DFT results

At the DFT-PBEsol level, trigonal AlScIn4N6 (space group P3m1) shows a volume of 14.4 Å³/atom.
Experimentally, unstrained AlCuO2 (P63/mmc) has a volume of 9.99 Å³/atom (diffraction). At the PET-MAD-S 1.6 (machine-learned potential) level, 2H-AlCuO2 (space group P6_3/mmc) (+1.2% biaxial strain in the (0001) plane) shows a volume of 10.1 Å³/atom.
In experiments on unstrained CrAgS2 (R3m), the volume is 17.93 Å³/atom (4 K, diffraction). According to PBE+U, rhombohedral CrAgS2 (space group R3m) (+1% biaxial strain in the (0001) plane) has a volume of 19.3 Å³/atom.
At the DFT-PBE level, SnGeSb4Se8 (space group P1) shows a volume of 30.1 Å³/atom.
In the lab, In2Ag (I4/mcm) shows a volume of 22.17 Å³/atom (diffraction). According to DFT-PBE, trigonal In2Ag (space group P-3m1) has a volume of 23.5 Å³/atom.
According to DFT (LDA), rhombohedral AlGa2In2N5 (space group R3m) (+3% uniaxial strain along [11-20]) has a volume of 10.4 Å³/atom.
According to PET-OMat-S (machine-learned potential), MoRu3 (space group P-6m2) has a volume of 14.3 Å³/atom.
At the DFT-PBE level, rhombohedral ZnYbS2 (space group R-3m) (at 4 GPa) shows a volume of 18.5 Å³/atom.